magnesium zinc oxide MgZnO2 (space group Cmmm), at 1.5 GPa; DSH; calculated min. direct gap: 5.324 eV [measured: MgZnO2 (alloy, P63mc): band gap 4.5 eV (film)]
Ba2La4SO7 (space group R3m), +1.5% biaxial strain in the (0001) plane; HSE06; calculated min. direct gap: 4.683 eV; E_strained − E_unstrained: 4.536 meV atom⁻¹; average in-plane stress (tensile positive): 2.221 GPa
Au3Cu (space group Pm-3m); PBEsol (remark: doubtful: the k-mesh, or the interpolation on it, may be too coarse); DOS near E_F (about ±0.2 eV): 0.319 states/eV per atom; Fermi velocity averaged over the Fermi surface: 8.201 10⁵ m/s
KLiO4Se (space group F-43m); PBEsol; elastic constant C11: 30.44 GPa; elastic constant C12: 37.25 GPa; elastic constant C44: -75.44 GPa
hafnium zirconium lead oxide HfZr2PbO8 (space group I-42m), at 5 GPa; r2SCAN; frequency of the lowest Γ-point optical mode (negative values denote imaginary frequencies): 55.29 1/cm; average high-frequency dielectric constant: 5.386; polarization-averaged long-wavelength refractive index: 2.321; birefringence (n_e − n_o): -0.140
lanthanum cobalt nickel selenide La2CoNiSe6 (space group R-3); PBEsol+DMFT; calculated band gap E_g: 0.00 eV
WMo2S5Te (space group P3m1); GFN1-xTB (tight binding) (remark: doubtful: it relaxed to a cell whose proportions differ from the given one's by over 8%; without LO-TO splitting); highest phonon wavenumber at q = 0 (without LO–TO splitting): 446 1/cm
AsHgI3Zn2 (space group Pm), +2.4% biaxial strain in the (010) plane, other dimensions held; r2SCAN (remark: without LO-TO splitting); highest phonon wavenumber at q = 0 (without LO–TO splitting): 251 1/cm
yttrium palladium phosphide YPdP (space group F-43m); TPSS; calculated min. direct gap: 0.737 eV
Ga2S2Te (space group I41md), +0.75% biaxial strain in the (110) plane; r2SCAN; frequency of the lowest Γ-point optical mode (negative values denote imaginary frequencies): 51.94 1/cm; average high-frequency dielectric constant: 5.783; polarization-averaged long-wavelength refractive index: 2.405
AsGa3InN3 (space group P3m1); PBEsol; bulk modulus B: 122 GPa
intermetallic Au4Cu3 (space group I4/mmm); HSE06; DOS near E_F (about ±0.2 eV): 0.236 states/eV per atom